With PBEsol, we obtain for tetragonal Ga$_{2}$O$_{6}$SiZn (P4/mmm, tetragonal) a N(E) within ~0.2 eV of E$_{F}$ of 0.310 states/eV per atom.
With LDA, we obtain for rhombohedral ordered W$_{0.5}$Mo$_{0.5}$ (R$\bar{3}$m, rhombohedral) a N(E) within ~0.2 eV of E$_{F}$ of 0.761 states/eV per atom, an average Fermi velocity of 7.017 10⁵ m/s and an E − E(CsCl-type) of 409.2 meV/atom.
With GFN1-xTB (tight binding), we obtain for rhombohedral C$_{5}$NbSi$_{4}$ (R3m, rhombohedral) a N(E) within ~0.2 eV of E$_{F}$ of 0.434 states/eV per atom.
With PBE, we obtain for Fe5Co2PtNi2 (P4/mmm) (at 6 GPa) a N(E) within ~0.2 eV of E$_{F}$ of 1.128 states/eV per atom, a spin polarization around the Fermi energy of -73.32 % and a largest atomic spin magnetic moment of 2.816 μ_B.
With PBE, we obtain for orthorhombic ordered Cu$_{3}$Sn$_{0.5}$Ge$_{0.5}$ (Pmm2, orthorhombic) (uniaxial strain ε = +1% along [001]) a N(E) within ~0.2 eV of E$_{F}$ of 0.281 states/eV per atom and a uniaxial normal stress (compression negative) of 0.666 GPa.
Calculations on trigonal CGe$_{7}$ (P3m1, trigonal) with PBE (remark: doubtful) yield a N(E) within ~0.2 eV of E$_{F}$ of 0.081 states/eV per atom.
With LAK, we obtain for Sr2AlBiO6 (P4/mmm) (on the lattice of Sr2ScBiO6) (remark: doubtful) a N(E) within ~0.2 eV of E$_{F}$ of 0.105 states/eV per atom.
With r2SCAN+SOC, we obtain for trigonal CrMoN$_{2}$ (P$\bar{3}$m1, trigonal) (under biaxial strain of +3% in the (0001) plane, other dimensions fixed) (remark: doubtful) a N(E) within ~0.2 eV of E$_{F}$ of 0.722 states/eV per atom and an average Fermi velocity of 4.064 10⁵ m/s.
With PBE+D4, we obtain for SrCaCu2Sb2 (P-3m1) (remark: doubtful) a N(E) within ~0.2 eV of E$_{F}$ of 0.072 states/eV per atom.
With rev-vdW-DF2, we obtain for Pb2CGe (P3m1) a N(E) within ~0.2 eV of E$_{F}$ of 0.308 states/eV per atom.
Calculations on NbOTe (Pmn21) with PBEsol yield a N(E) within ~0.2 eV of E$_{F}$ of 0.627 states/eV per atom.
Calculations on trigonal PtS$_{6}$SnTa (P3m1, trigonal) (uniaxial strain ε = -1% along [1$\bar{1}$00]) with rev-vdW-DF2 yield a N(E) within ~0.2 eV of E$_{F}$ of 0.231 states/eV per atom, a strain-induced change in total energy of 0.879 meV/atom and a uniaxial normal stress (compression negative) of -1.343 GPa.
With PBE, we obtain for trigonal CHfN$_{2}$Zr$_{2}$ (P3m1, trigonal) a N(E) within ~0.2 eV of E$_{F}$ of 0.284 states/eV per atom.
Calculations on L10 PtZn (P4/mmm) with PBE yield a N(E) within ~0.2 eV of E$_{F}$ of 0.228 states/eV per atom and an average Fermi velocity of 11.00 10⁵ m/s.
Calculations on monoclinic ordered Ba$_{0.5}$Ca$_{0.5}$Cd$_{2}$Sb$_{2}$ (P2/m, monoclinic) (uniaxial strain ε = +1.5% along [010]) with revPBE (remark: doubtful) yield a N(E) within ~0.2 eV of E$_{F}$ of 0.026 states/eV per atom.
Calculations on cubic AlBLa$_{3}$ (Pm$\bar{3}$m, cubic) with PBE yield a N(E) within ~0.2 eV of E$_{F}$ of 1.029 states/eV per atom, a polycrystalline shear modulus in the Voigt-Reuss-Hill approximation of 24.95 GPa, a VRH Young's modulus of 63.28 GPa, a c$_{11}$ of 81.72 GPa, a c$_{12}$ of 27.28 GPa and a c$_{44}$ of 23.55 GPa.
Calculations on WPtS2Te2 (P-6m2) with PBE yield a N(E) within ~0.2 eV of E$_{F}$ of 0.551 states/eV per atom.
With PW91, we obtain for cubic AlIr (Pm$\bar{3}$m, cubic) (lattice fixed to that of NiAl) (remark: doubtful) a N(E) within ~0.2 eV of E$_{F}$ of 0.168 states/eV per atom and an average Fermi velocity of 5.925 10⁵ m/s.
With revTPSS, we obtain for orthorhombic Si$_{4}$Ti$_{2}$VW (Pmmm, orthorhombic) a N(E) within ~0.2 eV of E$_{F}$ of 0.563 states/eV per atom.
With optB88-vdW, we obtain for hexagonal CGe$_{3}$ (P6$_{3}$mc, hexagonal) (+0.75% (0001) biaxial strain) a N(E) within ~0.2 eV of E$_{F}$ of 0.163 states/eV per atom.
With PBE, we obtain for B2 NiAl (Pm-3m) a N(E) within ~0.2 eV of E$_{F}$ of 0.423 states/eV per atom, an average Fermi velocity of 6.947 10⁵ m/s, a polycrystalline shear modulus in the Voigt-Reuss-Hill approximation of 72.16 GPa, a VRH Young's modulus of 188.2 GPa, a c$_{11}$ of 205.9 GPa and a c$_{12}$ of 136.8 GPa. In the lab, NiAl (Pm-3m) shows a shear modulus of 71.5 GPa (polycrystal, 295 K), a Young's modulus of 188 GPa (B2, polycrystal, 298 K, stoichiometric), a C11 of 212 GPa (B2, single crystal, 298 K) and a C12 of 143 GPa (B2, single crystal, 298 K).
With rev-vdW-DF2, we obtain for trigonal S$_{3}$Se$_{3}$Sn$_{2}$W (P3m1, trigonal) a N(E) within ~0.2 eV of E$_{F}$ of 0.222 states/eV per atom.
Calculations on rhombohedral C$_{2}$N$_{2}$Ti$_{3}$V (R$\bar{3}$m, rhombohedral) with PBE yield a N(E) within ~0.2 eV of E$_{F}$ of 0.416 states/eV per atom.
With PBE, we obtain for tetragonal CaGe$_{2}$Ni$_{2}$ (I4/mmm, tetragonal) a N(E) within ~0.2 eV of E$_{F}$ of 0.613 states/eV per atom.
With PBEsol, we obtain for orthorhombic MoSi$_{4}$V$_{2}$Zr (Pmm2, orthorhombic) (lattice fixed to that of HfZrV$_{2}$Si$_{4}$) a N(E) within ~0.2 eV of E$_{F}$ of 0.765 states/eV per atom.
With PBE, we obtain for tetragonal FeNbO$_{6}$Sr$_{2}$ (P4/mmm, tetragonal) (lattice fixed to that of Sr$_{2}$AlNbO$_{6}$) a N(E) within ~0.2 eV of E$_{F}$ of 0.286 states/eV per atom, a spin polarization around the Fermi energy of -43.04 % and a largest atomic spin magnetic moment of 2.593 μ_B.
Calculations on NbW2C2N (#156) with PBEsol yield a N(E) within ~0.2 eV of E$_{F}$ of 0.211 states/eV per atom.
Calculations on delta-WN (P-6m2) with r2SCAN yield a N(E) within ~0.2 eV of E$_{F}$ of 0.498 states/eV per atom and an average Fermi velocity of 7.199 10⁵ m/s.
With PBE, we obtain for ScAg2Mg (Fm-3m) a N(E) within ~0.2 eV of E$_{F}$ of 0.731 states/eV per atom and an average Fermi velocity of 4.869 10⁵ m/s.
With PBE, we obtain for cubic PtSiV (F$\bar{4}$3m, cubic) (lattice fixed to that of VNiSi) a N(E) within ~0.2 eV of E$_{F}$ of 0.719 states/eV per atom, an average Fermi velocity of 2.416 10⁵ m/s, a spin polarization around the Fermi energy of 44.23 % and a largest atomic spin magnetic moment of 0.678 μ_B.
Calculations on hexagonal HfLuMg$_{6}$ (P$\bar{6}$m2, hexagonal) with PBEsol yield a N(E) within ~0.2 eV of E$_{F}$ of 0.627 states/eV per atom.
With LAK, we obtain for tetragonal ordered Ta$_{0.5}$Nb$_{0.5}$Ru$_{3}$ (P4/mmm, tetragonal) (-0.8% (001) biaxial strain) a N(E) within ~0.2 eV of E$_{F}$ of 1.004 states/eV per atom.